Simulation summary

La₅AgS₈ (space group I4̄, No. 82), neutral antisite silver on the lanthanum sublattice (site 2 of 2), 28-atom supercell, referenced to the pure elements | r2SCAN+SOC | energy of formation 7.08 eV
YNbN₂O (space group Pmc2₁, No. 26) | DFT (PBEsol) | compression modulus 177 GPa
Mg₂Sc₃Ni₃ (space group P6₃/mcm, No. 193), cobalt replacing nickel, on 1 of 12 sublattice sites | r2SCAN meta-GGA | substitution energy 0.79 eV
scheelite-type strontium molybdate(VI) (space group I4₁/a, No. 88) | r2SCAN meta-GGA | a 5.419 Å | unit-cell edge length c 11.99 Å; vs experiment: a = 5.396, c = 12.025 Å
V₄Al₃ (100) (space group I4/mmm, No. 139), 7.8 Å slab | HISS | theoretical bandgap energy 0.00 eV
HgZn3STe3 (space group P3m1) | DFT (PBEsol) | mean atomic volume 27.2 A^3/atom
Sr₂IrGa₂ (space group C2/m, No. 12) | HSE06 hybrid DFT (remark: doubtful: it includes the strain energy of another functional's geometry) | formation energy per atom -0.48 eV atom⁻¹
SrMgIn₂Al (space group I4̄m2, No. 119), cadmium replacing magnesium, on 1 of 5 sublattice sites | PET-OMAD-S (machine-learned potential) | substitution energy 0.08 eV
LaOsGe3 (space group I4mm) | r2SCAN meta-GGA | mean atomic volume 20.2 A^3/atom
Cu2HgGeSSe3 (space group Cm) | HSE12s | theoretical bandgap energy 0.81 eV
HfPd8Al2 (space group Immm) | DFT (PBEsol) | formation energy per atom -0.73 eV atom⁻¹
W₂V₂S₇Se (space group P3m1, No. 156) | DFT (PBEsol) | DOS near E_F (about ±0.4 eV) 0.272 states/eV per atom | spin polarization near E_F -15.20 % | largest local magnetic moment (spin contribution) 0.872 μ_B
Ca₂LaIr (010) (space group Pnma, No. 62), 4.8 Å slab | mBEEF | DOS near E_F (about ±0.2 eV) 0.602 states/eV per atom
Li₄Nb₄S₇O (space group Cm, No. 8) | DFT (PBEsol) | electron effective mass m* 0.82 m_0
Nb₅MoPt₂ (space group P4̄m2, No. 115) | r2SCAN meta-GGA | formation energy per atom -0.41 eV atom⁻¹
HfV2SnS8 (space group Pm) | rVV10 | formation energy per atom -0.98 eV atom⁻¹
Mn2RhAuSb2 (space group P-4m2) | LAK | magnetic moment 1.39 Bohr magnetons per atom
Sc₄Ru₃Co (100) (space group I4/mmm, No. 139), 11.1 Å slab | HSE06 hybrid DFT | theoretical bandgap energy 0.00 eV
Mg25Sn2Te27 (space group R3m), far pair | DFT (PBEsol) | theoretical widest band gap in the vicinity of the Fermi level 1.175 eV | theoretical HOMO-LUMO gap 1.175 eV
YLuW₂N₆ (space group C2/c, No. 15) | rSCAN (remark: doubtful: it includes the strain energy of another functional's geometry) | formation energy per atom -1.20 eV atom⁻¹
SrPd2In (space group P63/mmc), neutral Sr vacancy, 32-atom cell | r2SCAN meta-GGA | mean radial shift ⟨Δr⟩ of the defect's first neighbours (negative if inward) -0.030 Å | largest displacement of a host atom 0.201 Å
MnGa₂O₄ (manganese gallium oxide) (space group I4̄, No. 82), aluminum replacing gallium (site 2 of 2), on 1 of 10 sublattice sites | HSE06 hybrid DFT | theoretical widest band gap in the vicinity of the Fermi level 2.779 eV | theoretical HOMO-LUMO gap 2.779 eV | net spin magnetisation per cell 25 μ_B | largest local magnetic moment (spin contribution) 4.306 μ_B
Ag₂HgSnS₂Te₂ (space group C2, No. 5), iodine replacing sulfur, on 1 of 8 sublattice sites | r2SCAN meta-GGA | a 13.94 Å | cell parameter along the b axis 6.163 Å | unit-cell edge length c 6.166 Å | average bond length at the dopant site (4 nearest neighbors) 3.045 Å | lattice volume change on a per-atom basis 3.379 %
YSe₂ (yttrium diselenide) (space group P1̄, No. 2) | SevenNet-0+D3(BJ) (machine-learned potential) (remark: doubtful: it relaxed to a cell whose proportions differ from the given one's by over 8%) | compression modulus 56 GPa
TiVMoCo (space group P4mm, No. 99) | MACE-MPA-0 (machine-learned potential) | compression modulus 203 GPa
CaLa₂Ni₄Ga₂ (110) (space group C2/m, No. 12), 7.6 Å slab | HSE06 hybrid DFT | work function φ 2.79 eV
SrMgSi (space group Pnma, No. 62) | DFT (PBEsol) | mean atomic volume 24.6 A^3/atom
In2Al3N5 (space group C2), Ga substituting for Al (site 1 of 2), 1 in 9 | HSE06 hybrid DFT | theoretical widest band gap in the vicinity of the Fermi level 2.909 eV | theoretical HOMO-LUMO gap 2.909 eV
LiLa₂FeO₆ (space group R3̄, No. 148), germanium replacing iron, on 1 of 4 sublattice sites | r2SCAN meta-GGA (remark: not the ground state) | a 5.472 Å | unit-cell edge length c 13.09 Å | average bond length at the dopant site (6 nearest neighbors) 1.886 Å | lattice volume change on a per-atom basis 0.894 %
Sr₂NiCu (space group R3m, No. 160) | DFT (PBEsol) | DOS near E_F (about ±0.4 eV) 0.692 states/eV per atom
Hf₂TaMoSi₂ (100) (space group Pmn2₁, No. 31), 7.0 Å slab | DFT-LDA (remark: doubtful: it includes the strain energy of another functional's geometry) | specific surface energy 3.00 J/m²
La₆CSb₂, (111) surface slab, film thickness ~12 Å, plane indexed on the ordered lattice, Y replacing the outermost La atoms | PBEsol+SOC | DOS near E_F (about ±0.2 eV) 1.131 states/eV per atom